wurtzite InP in P63mc was studied in r2SCAN+rVV10, where its average volume per atom equals 25 Å³ per atom. Measurements on InP (F-43m) find a volume of 25.03 Å³/atom (diffraction).

zirconium chloronitride in R-3m was studied in r2SCAN+rVV10, where its average volume per atom equals 17 Å³ per atom. Measurements on ZrNCl (R-3m) find a volume of 17.29 Å³/atom (diffraction).